Calculated properties

MgHg$_{2}$Zn$_{3}$O$_{6}$ (magnesium mercury zinc oxide) (space group P3m1, No. 156) by r²SCAN+D3(BJ)-ATM -> volume 13.3 Å³/atom
NaCd$_{2}$GaSeS$_{3}$ (space group Cm, No. 8) by PET-MAD-S 1.6 (machine-learned potential) -> volume 25.0 Å³/atom
KHS (space group P2$_{1}$/m, No. 11), (001) plane strained biaxially by -2.4% by PET-OMAD-S (machine-learned potential) -> volume 21.4 Å³/atom
In5GaAsP3Sb2 (space group P1) by r²SCAN -> volume 28.1 Å³/atom
Al$_{4}$BAs$_{3}$Bi$_{2}$ (space group R3m, No. 160) by r²SCAN+D3(BJ)-ATM -> volume 24.3 Å³/atom
Cd2HgSe2Te (space group P3m1) by GGA-PBEsol -> volume 30.4 Å³/atom
Na$_{2}$InLaIBr$_{5}$ (space group P1, No. 1) by PET-MAD-S 1.6 (machine-learned potential) -> volume 36.0 Å³/atom
Ga$_{7}$NSb$_{6}$ (space group I-4m2, No. 119) by r²SCAN -> volume 25.7 Å³/atom
Hf$_{2}$S (hafnium sulfide) (space group P6$_{3}$/mmc, No. 194) by DFT-LDA -> volume 18.4 Å³/atom
Rb$_{2}$KAlF$_{6}$ (rubidium potassium aluminum fluoride) (space group P-3m1, No. 164) by HSE -> volume 21.3 Å³/atom
CaMgYWO$_{6}$ (space group Cm, No. 8) by r²SCAN -> volume 12.5 Å³/atom
Mg2SiO4 (space group Cmc21) by SCAN+rVV10 -> volume 8.6 Å³/atom [experimental value: Mg2SiO4 (Pnma): volume = 10.36 Å³/atom (295 K, diffraction)]
La$_{6}$Tl$_{3}$In intermetallic (space group Pmm2, No. 25) by HISS (remark: doubtful: it relaxed to a cell whose proportions differ from the given one's by over 8%) -> volume 33.5 Å³/atom
Cd2Zn3S2Se3 (space group R3m), -1% biaxial strain in the (11-20) plane by Stillinger-Weber (force field) -> volume 23.2 Å³/atom
ZnPb$_{3}$S$_{3}$Se (space group R3m, No. 160) by MACE-MPA-0 (machine-learned potential) -> volume 25.8 Å³/atom
SrRuTeO6 (space group P312), -0.8% uniaxial strain along [0001] by MACE-MPA-0+D3(BJ) (machine-learned potential) -> volume 14.4 Å³/atom
LaYRu2Co2B4 (space group C222), +1.5% uniaxial strain along [100] by rev-vdW-DF2 -> volume 14.0 Å³/atom
Ca2LaTaO6 (space group C2/m) by MACE-MPA-0 (machine-learned potential) -> volume 14.6 Å³/atom
Pt5Ga (space group Cmmm) by HSE12s -> volume 14.9 Å³/atom
BaPdGeSi2 (space group I4mm) by r²SCAN -> volume 20.6 Å³/atom
MgCd$_{2}$ZnTe$_{4}$ (magnesium cadmium zinc telluride) (space group R3m, No. 160) by r²SCAN -> volume 33.2 Å³/atom
CN (space group Pnnm), -1% uniaxial strain along [010] by B3LYP -> volume 6.2 Å³/atom
TaAu (space group P4/nmm) by PET-OMAD-S (machine-learned potential) -> volume 17.2 Å³/atom
BaCu$_{4}$P$_{2}$ (barium copper phosphide) (space group R-3m, No. 166) by MACE-MPA-0 (machine-learned potential) -> volume 17.0 Å³/atom